r2SCAN meta-GGA gives CdI2-type SiS2 (P-3m1) (+4.5% shear strain between [0001] and [11-20]) (remark: doubtful) a mh* (harmonic average over directions) of 0.509 mₑ.
DFT (PBEsol) predicts that ZnLiTlS₂ (I4̄m2) has a mh* (harmonic average over directions) of 0.496 mₑ, a Voigt–Reuss–Hill shear modulus of 17.36 GPa, a Young's modulus (Voigt–Reuss–Hill average) of 45.58 GPa, an elastic stiffness coefficient c11 of 82.57 GPa and an elastic stiffness coefficient c12 of 22.81 GPa.
EV93 predicts that ZrPbO₃ (Amm2) (strained +4.5% in shear between [100] and [010]) has a mh* (harmonic average over directions) of 0.653 mₑ.
DFT (PBEsol) predicts that HfY₂MgO₆ (R3̄) has a mh* (harmonic average over directions) of 1.333 mₑ, a Voigt–Reuss–Hill shear modulus of 70.40 GPa, a Young's modulus (Voigt–Reuss–Hill average) of 175.2 GPa, an elastic stiffness coefficient c11 of 321.2 GPa and an elastic stiffness coefficient c12 of 125.7 GPa.
vdW-DF-C09 gives MgCd4Te5 (R3m) a mh* (harmonic average over directions) of 0.198 mₑ.
WC gives ordered Zr₀.₂₅Ti₀.₇₅O₂ (Pm) (+1.2% [010] uniaxial strain) a mh* (harmonic average over directions) of 1.467 mₑ.
LMBJ gives ordered AlAs₀.₂₅Sb₀.₇₅ (I4̄2m) a mh* (harmonic average over directions) of 0.243 mₑ.
rVV10 predicts that COTe (R3m) has a mh* (harmonic average over directions) of 1.407 mₑ.
DFT-LDA predicts that Mg₂PbSnSe₂Te₂ (P3m1) (biaxially strained by -3% in the (0001) plane, cell otherwise fixed) has a mh* (harmonic average over directions) of 0.489 mₑ.
BEEF-vdW predicts that Ag₂CO₃ (P2₁/m) (+1.5% strain along [100], no Poisson relaxation) (remark: doubtful) has a mh* (harmonic average over directions) of 1.286 mₑ.
DFT (PBEsol) gives SiGe₃N₄O₂ (P1) (biaxially strained by +4.5% in the (001) plane, cell otherwise fixed) a mh* (harmonic average over directions) of 3.827 mₑ and an avg. in-plane stress (+ = tension) of 11.17 GPa.
In the lab, AlCuO2 (delafossite 3R, R-3m) shows a hole mass of 0.6 m_e (single crystal, in the basal plane, 300 K, ARPES). DFT-LDA gives 2H-AlCuO₂ (P6₃/mmc) (remark: doubtful) a mh* (harmonic average over directions) of 6.358 mₑ.
DFT-LDA gives AlIn₄P₄Sb (Imm2) (P = 4 GPa) a mh* (harmonic average over directions) of 0.150 mₑ.
DFT-LDA gives ZrS₂ (P6₃mc) (biaxially strained by -0.5% in the (0001) plane) a mh* (harmonic average over directions) of 0.352 mₑ.
r2SCAN+D3(BJ) predicts that AlGa₃Se₂S₂ (P3m1) (+2.4% strain along [11̄00], no Poisson relaxation) has a mh* (harmonic average over directions) of 0.460 mₑ, an E_strained − E_unstrained of 4.232 meV atom⁻¹ and a uniaxial stress (tension positive) of 2.579 GPa.
r2SCAN meta-GGA gives ScAgSe2 (P-421m) a mh* (harmonic average over directions) of 0.486 mₑ.